Simulation summary

N1 Nb1 Ta1 (No. 129) by PBE => density of states N(E) averaged over approximately EF ± 0.2 eV 0.574 states/eV per atom
Ge2 Hf1 Si1 (No. 156) by PBE (remark: doubtful: the gap is so narrow that the bands may be crossed or inverted) => theoretical band gap Eg 0.1 eV
InAl3O6 (Cm) by SevenNet-0 (machine-learned potential) => shear modulus (VRH average) 67.32 GPa, modulus of elasticity (Hill average) 176.3 GPa, Poisson's ratio νH in the Hill approximation 0.310, isotropic aggregate VP 7.402 km s⁻¹, transverse wave speed cT in a polycrystalline solid 3.887 km s⁻¹, Debye temperature from elastic constants 584.2 K
NaO3Cl (P21/m) by TPSS (remark: doubtful: it includes the strain energy of another functional's geometry) => heat of formation -0.6 eV per atom [expt.: NaO3Cl (P213): formation enthalpy = -359 kJ/mol (298 K)]
Cu2 La1 (No. 191), at 2 GPa by PBE => relative volume change -2.899 %
Hf3Ru3BiAsP (P-6) by PET-OMat-S (machine-learned potential) => V/N 17 Å^3/atom
PbSi4C5 (R3m), -3.6% biaxial strain in the (0001) plane, other dimensions held by PET-OMat-S (machine-learned potential) => lowest Γ-point phonon frequency excluding acoustic modes (imaginary reported as negative) 66.61 cm^-1
Al1 In1 S3 (No. 167) by MACE-MPA-0 (machine-learned potential) => C44 24.02 GPa, Poisson's ratio νH in the Hill approximation 0.356, isotropic aggregate VP 5.184 km s⁻¹, transverse wave speed cT in a polycrystalline solid 2.453 km s⁻¹, Debye temperature from elastic constants 304.3 K
tetragonal perovskite BaTiO₃ by HSEsol => theoretical band gap Eg 3.2 eV [expt.: band gap = 3.3 eV (tetragonal)]
PdNiAu2Sn4 (P-3m1) by PBE => heat of formation -0.3 eV per atom
ordered Ba₀.₅Ca₀.₅Hf₀.₅Ti₀.₅O₃ (No. 82) by PW91 (remark: doubtful: it includes the strain energy of another functional's geometry) => heat of formation -3.3 eV per atom
HfTi4V2N7 (R3m) by r2SCAN (remark: doubtful: it includes the strain energy of another functional's geometry) => heat of formation -1.7 eV per atom
Al1 Fe1 La2 O6 (No. 148), +1.6% biaxial strain in the (0001) plane by HSEsol (remark: doubtful: the cells may be in different spin or electronic states, so their differences needn't come from the stated change) => net magnetization 0.3 μ_B/atom
In2 Lu3 P5 (No. 12) by SevenNet-l3i5 (machine-learned potential) (remark: without LO-TO splitting) => maximum zone-center phonon frequency (no LO-TO splitting) 286 cm^-1
NaV2O5 (Pmmn), at 6 GPa by PBEsol => V/N 10 Å^3/atom [expt.: NaV2O5 (Pmmn) at ambient pressure: volume = 12.12 Å³/atom (diffraction)]
Hf2 O6 Pb1 Sr1 (No. 225) by PBE => electron band mass 0.35 m₀
Ca1 O4 S1 (No. 216), +1% uniaxial strain along [001] by MACE-MPA-0+D3(BJ) (machine-learned potential) => lowest Γ-point phonon frequency excluding acoustic modes (imaginary reported as negative) -66.20 cm^-1
Ag1 Al2 Cu1 (No. 160) by r2SCAN (remark: doubtful) => mean carrier speed at the Fermi energy 8.527 10⁵ m/s
Ge8SSe7 (Cm), +1.6% biaxial strain in the (001) plane by LDA => electron band mass 0.26 m₀
Pt1 S6 Sn2 (No. 164) by PBE+D3(BJ) => bulk modulus K 42 GPa
Hg1 O2 Pt1 (No. 14), -1% uniaxial strain along [010] by PBEsol => energy difference ΔE with respect to the unstrained lattice 0.214 meV per atom, uniaxial stress (tension positive) -0.355 GPa
Ag1 Cr1 S2 (No. 160), -1% uniaxial strain along [0001] by PBE+U => net magnetization 0.8 μ_B/atom
BaSrTiSnO6 (F-43m), -1.5% biaxial strain in the (001) plane by rigid-ion Morse (force field) => energy difference ΔE with respect to the unstrained lattice 5.048 meV per atom, ⟨σ∥⟩ (tension positive) -4.250 GPa
As1 Bi1 Ga1 In1 (No. 160) by LDA => bulk modulus K 52 GPa